Measurements on SnCu2S3 (Cc) at ambient pressure find a volume of 20.06 Å³/atom (293 K, diffraction). With HISS, we obtain for monoclinic SnCu₂S₃ (at 9 GPa) a V/N of 18.2 Å³ per atom.
Calculations on Ti5Pd (P4/mmm) with PET-OMAD-S (machine-learned potential) (remark: doubtful: it relaxed to a cell whose proportions differ from the given one's by over 8%) yield a V/N of 16.1 Å³ per atom.